Computed values

Sr3Bi2Se6 [R-3m] (+2.4% uniaxial strain along [1-100]) was studied in HSE06+D3(BJ), where its calculated band gap equals 1.18 eV.
CsCl-type PdAl (-0.8% biaxial strain in the (001) plane) was studied in LAK, where its density of states within about 0.2 eV of the Fermi level equals 0.309 states/eV per atom and its mean Fermi velocity equals 10.81 10⁵ m/s.
Be2SSe [I-42d] (-1% biaxial strain in the (100) plane) was studied in DFT-r2SCAN, where its hole mass (harmonic mean over directions) equals 0.490 m_e, its energy relative to the unstrained cell equals 1.696 meV/atom and its mean in-plane stress, positive in tension equals -1.668 GPa.
Measurements on PuSn3 (Pm-3m) find a volume of 24.81 Å³/atom (diffraction). Within SCAN+rVV10, PuSn₃ [Pm-3m, no. 221] (remark: not the ground state) is found to have a volume of 24.6 Å³/atom.
Experimentally, Gd2O3 (body-centred cubic, Ia-3) has a density of 7.407 g/cm³ (288 K). A-gadolinium(III) oxide was studied in DFT-PBEsol, where its density equals 8.677 g/cm³, its mean distance to the nearest neighbour equals 2.299 Å, its lattice constant a equals 3.705 Å, its lattice constant c equals 5.835 Å and its shortest distance from Gd to another atom equals 2.229 Å.
BaSn₃O₄ [P-62c, no. 190] was studied in DFT-HSE06, where its calculated smallest direct gap equals 2.558 eV and its hole mass (harmonic mean over directions) equals 0.831 m_e.
C10H5FN2 [P-1] was studied in HSE06+D3(BJ), where its calculated band gap equals 3.23 eV.
NaKIn₂O₂ [Cm, no. 8] was studied in MS-PBEl (remark: doubtful: it includes the strain energy of another functional's geometry), where its formation energy equals -1.00 eV/atom.